Formula & Space group & Case & experiment & Theory & Remark & Result \\
\hline
tetragonal KCsHCl & No. 99 & neutral vacancy on the H sublattice, 32-atom cell, μ$_{i}$ = μ$_{i}$(pure element) & - & DFT-PBEsol & - & defect formation energy 0.80 eV \\
cubic MnS$_{2}$ & No. 205 & neutral vacancy on the S sublattice, Mn-rich limit, 24-atom supercell & - & SCAN & doubtful: it includes the strain energy of another functional's geometry & defect formation energy 2.72 eV \\
Sr2Pt5Cd5 & Amm2 & - & - & DFT-PBEsol & - & unit cell dimension a 9.176 Å; b-axis lattice constant 5.682 Å; length of lattice vector c 9.446 Å \\
BaSr2Ti3O9 & P-3m1 & - & - & DFT-r2SCAN & - & calculated widest band gap in the vicinity of the Fermi level 2.222 eV; calculated HOMO-LUMO energy gap ΔE$_{HL}$ 2.222 eV \\
tetragonal AlInLi$_{2}$S$_{4}$ & No. 82 & - & - & DFT-PBEsol & - & calculated widest band gap in the vicinity of the Fermi level 2.891 eV; calculated HOMO-LUMO energy gap ΔE$_{HL}$ 2.891 eV \\
hexagonal TiSiC$_{2}$ & No. 186 & Zr-for-Ti substitution, 1-in-8 replacement & - & DFT-PBEsol & - & unit cell dimension a 3.187 Å; length of lattice vector c 10.73 Å; average distance from the dopant site to its 4 nearest neighbors 2.119 Å; volumetric strain based on volume per atom 1.531 % \\
trigonal Ga$_{9}$InAl$_{2}$Se$_{12}$ & No. 157 & - & - & DFT (LDA) & doubtful: it includes the strain energy of another functional's geometry & ΔE$_{mix}$ vs. P3m1 InGa$_{3}$Se$_{4}$ and P3m1 AlGa$_{3}$Se$_{4}$ -4.716 meV atom⁻¹ \\
rhombohedral PbSrF$_{4}$ & No. 166 & (11$\bar{2}$0) facet, 4.1 Å thick film & - & SevenNet-0 (machine-learned potential) & - & surface energy σ 0.33 J/m² \\
Ge3Si7 & Cm & neutral Ge interstitial, 30-atom cell & - & DFT (LDA) & - & maximum atomic displacement in the host lattice 0.197 Å \\
AlMoB MAB phase & - & - & volume = 11.61 Å³/atom (diffraction) & PET-OMAD-S (machine-learned potential) & - & volume 11.5 Å^3/atom \\
orthorhombic ZnCd$_{3}$S$_{3}$Se & No. 46 & neutral S on the Se site, 32-atom cell, μ$_{i}$ = μ$_{i}$(pure element) & - & DFT-r2SCAN & doubtful: it includes the strain energy of another functional's geometry & defect formation energy -0.27 eV \\
orthorhombic Sn$_{2}$NiCu$_{3}$Ag$_{2}$ & No. 38 & Bi-for-Sn substitution (site 1 of 2), 25% Bi-doped & - & DFT (LDA) & - & density of states within about 0.4 eV of the Fermi energy 0.375 states/eV per atom \\
tetragonal Pd$_{4}$S & No. 114 & (001) facet, 5.5 Å thick film & - & DFT-r2SCAN & - & density of states within about 0.2 eV of the Fermi energy 0.795 states/eV per atom \\
tetragonal PtSi$_{4}$ & No. 125 & - & - & DFT-PBE & - & ΔH$_{f}$ -0.11 eV per atom \\
cubic ordered Sn$_{0.125}$Ge$_{0.875}$ & No. 215 & - & - & DFT (LDA) & - & compression modulus 67 GPa \\
monoclinic NbYO$_{4}$ & No. 4 & - & - & MACE-MPA-0 (machine-learned potential) & - & compression modulus 129 GPa \\